Computed values

C15 MgCu2 | DFT-r2SCAN (remark: without LO-TO splitting) | highest phonon wavenumber at q = 0 (without LO–TO splitting): 310 cm⁻¹
Y2ScGaN4 (space group P2/m), on the lattice of Y2ScInN4 | DFT-PBEsol (remark: without LO-TO splitting) | highest phonon wavenumber at q = 0 (without LO–TO splitting): 570 cm⁻¹
In3GaSe3S, 2D sheet, +0.75% biaxial strain in its plane | DFT-PBEsol (remark: without LO-TO splitting) | highest phonon wavenumber at q = 0 (without LO–TO splitting): 294 cm⁻¹
TlLiOS (space group P4/nmm, no. 129) | vdW-DF-cx (remark: without LO-TO splitting) | highest phonon wavenumber at q = 0 (without LO–TO splitting): 500 cm⁻¹
CsCl-type LaZn (space group Pm-3m) | DFT-r2SCAN (remark: without LO-TO splitting) | highest phonon wavenumber at q = 0 (without LO–TO splitting): 117 cm⁻¹
MgHg2O3 (space group Cmc2_1, no. 36) | DFT-PBEsol (remark: without LO-TO splitting) | highest phonon wavenumber at q = 0 (without LO–TO splitting): 557 cm⁻¹
Y2Sc2InN5 (space group R3m, no. 160) | PET-OMat-S+D3(BJ) (machine-learned potential) (remark: without LO-TO splitting) | highest phonon wavenumber at q = 0 (without LO–TO splitting): 603 cm⁻¹
LiGa2 (space group P6/mmm, no. 191) | SevenNet-0 (machine-learned potential) (remark: without LO-TO splitting) | highest phonon wavenumber at q = 0 (without LO–TO splitting): 143 cm⁻¹
InSnTe2 (space group P4/mmm, no. 123), +1% biaxial strain in the (001) plane, other dimensions held | DFT-r2SCAN (remark: without LO-TO splitting) | highest phonon wavenumber at q = 0 (without LO–TO splitting): 96 cm⁻¹
BaSrZrPbO6 (space group Pmmm, no. 47) | SevenNet-0 (machine-learned potential) (remark: without LO-TO splitting) | highest phonon wavenumber at q = 0 (without LO–TO splitting): 715 cm⁻¹
Mg3CdZn2Se6 (space group P3m1, no. 156) | DFT-PBE (remark: without LO-TO splitting) | highest phonon wavenumber at q = 0 (without LO–TO splitting): 314 cm⁻¹
InGaAsSb (space group Pmm2, no. 25) | SevenNet-0 (machine-learned potential) (remark: without LO-TO splitting) | highest phonon wavenumber at q = 0 (without LO–TO splitting): 197 cm⁻¹
HgPbS2 (space group P4/mmm, no. 123) | DFT-PBEsol (remark: without LO-TO splitting) | highest phonon wavenumber at q = 0 (without LO–TO splitting): 195 cm⁻¹
thorium diantimonide (space group P4/nmm, no. 129), +0.75% biaxial strain in the (110) plane | PET-OMat-S (machine-learned potential) (remark: without LO-TO splitting) | highest phonon wavenumber at q = 0 (without LO–TO splitting): 136 cm⁻¹
CaI2, sheet | DFT-PBEsol (remark: without LO-TO splitting) | highest phonon wavenumber at q = 0 (without LO–TO splitting): 224 cm⁻¹
ordered Si0.5Ge0.5 (space group Pmma, no. 51) | DFT-r2SCAN (remark: without LO-TO splitting) | highest phonon wavenumber at q = 0 (without LO–TO splitting): 486 cm⁻¹; vs experimental value: Si0.5Ge0.5 (diamond-type random alloy, Fd-3m): highest zone-centre phonon 490 cm⁻¹ (film, 300 K, Raman scattering)
Cu4OS (space group P-43m, no. 215) | MACE-MPA-0 (machine-learned potential) (remark: without LO-TO splitting) | highest phonon wavenumber at q = 0 (without LO–TO splitting): 461 cm⁻¹
CuAu-type NaBi | PET-MAD-S 1.6 (machine-learned potential) (remark: without LO-TO splitting) | highest phonon wavenumber at q = 0 (without LO–TO splitting): 166 cm⁻¹
Ca3AsI3 (space group Pm-3m) | DFT (LDA) (remark: without LO-TO splitting) | highest phonon wavenumber at q = 0 (without LO–TO splitting): 199 cm⁻¹
RbO4Cl (space group F-43m), on the lattice of CsO4Cl | DFT-PBE (remark: without LO-TO splitting) | highest phonon wavenumber at q = 0 (without LO–TO splitting): 1008 cm⁻¹
Ca2ZrPbO6 (space group P4/mmm) | DFT (LDA) (remark: without LO-TO splitting) | highest phonon wavenumber at q = 0 (without LO–TO splitting): 838 cm⁻¹
yttrium orthoaluminate (space group R32, no. 155) | SCAN (remark: without LO-TO splitting) | highest phonon wavenumber at q = 0 (without LO–TO splitting): 721 cm⁻¹
RbAu5 (space group P6/mmm, no. 191) | DFT (LDA) (remark: without LO-TO splitting) | highest phonon wavenumber at q = 0 (without LO–TO splitting): 182 cm⁻¹
rock salt indium(III) nitride (space group Fm-3m, no. 225), +2.4% biaxial strain in the (001) plane, other dimensions held | RPBE (remark: without LO-TO splitting) | highest phonon wavenumber at q = 0 (without LO–TO splitting): 254 cm⁻¹; vs experimental value: InN (F-43m): highest zone-centre phonon 457 cm⁻¹ (film, Raman scattering)
rutile magnesium fluoride, -3.6% biaxial strain in the (001) plane, other dimensions held | DFT-PBEsol (remark: without LO-TO splitting) | highest phonon wavenumber at q = 0 (without LO–TO splitting): 572 cm⁻¹; vs experimental value: unstrained MgF2 (rutile, P42/mnm): highest zone-centre phonon 511.2 cm⁻¹ (single crystal, 300 K, Raman spectroscopy)
α-germanium monotelluride | SevenNet-0 (machine-learned potential) (remark: without LO-TO splitting) | highest phonon wavenumber at q = 0 (without LO–TO splitting): 130 cm⁻¹; vs experimental value: highest zone-centre phonon 122 cm⁻¹ (rhombohedral, A1 mode, Raman)
tungsten telluride, 2D sheet | Stillinger-Weber (force field) (remark: without LO-TO splitting) | highest phonon wavenumber at q = 0 (without LO–TO splitting): 264 cm⁻¹
L12 ScPd3 (space group Pm-3m) | DFT-PBE (remark: without LO-TO splitting) | highest phonon wavenumber at q = 0 (without LO–TO splitting): 199 cm⁻¹
ZrTi6N7 (space group C2/m, no. 12) | PET-OMAD-S (machine-learned potential) (remark: without LO-TO splitting) | highest phonon wavenumber at q = 0 (without LO–TO splitting): 617 cm⁻¹
TiN (space group F-43m) | optB88-vdW (remark: without LO-TO splitting) | highest phonon wavenumber at q = 0 (without LO–TO splitting): 552 cm⁻¹
cubic strontium titanium oxide, -1.5% uniaxial strain along [001] | rigid-ion Morse (force field) (remark: without LO-TO splitting) | highest phonon wavenumber at q = 0 (without LO–TO splitting): 711 cm⁻¹; vs experimental value: unstrained SrTiO3 (cubic perovskite, Pm-3m): highest zone-centre phonon 546 cm⁻¹ (earlier experimental reports)
ordered Mg0.5Zn0.5Se (space group P3m1, no. 156) | DFT-PBE (remark: without LO-TO splitting) | highest phonon wavenumber at q = 0 (without LO–TO splitting): 281 cm⁻¹